## hexagonal MoPb2(0001) slab (#180), 12.6 Å film
DFT (r2SCAN) results
surface energy: 0.63 J m-2

## I-Cu2WS4 (I-42m)
PBE+D3(BJ) results
me*: 1.21 mₑ

## rhombohedral InSbSe3 (#160)
hybrid DFT (HSE06) results
theoretical minimum direct band gap: 0.716 eV
observed: InSbSe3 (Pnma): band gap 0.92 eV (optical measurement)

## tetragonal PtCu2 (#139)
DFT-PBEsol results
unit cell dimension a: 2.771 Å
lattice constant c: 9.803 Å
ρ: 14.21 g cm⁻³
mean distance to the closest neighbouring atom: 2.506 Å
minimum distance between any two atoms: 2.460 Å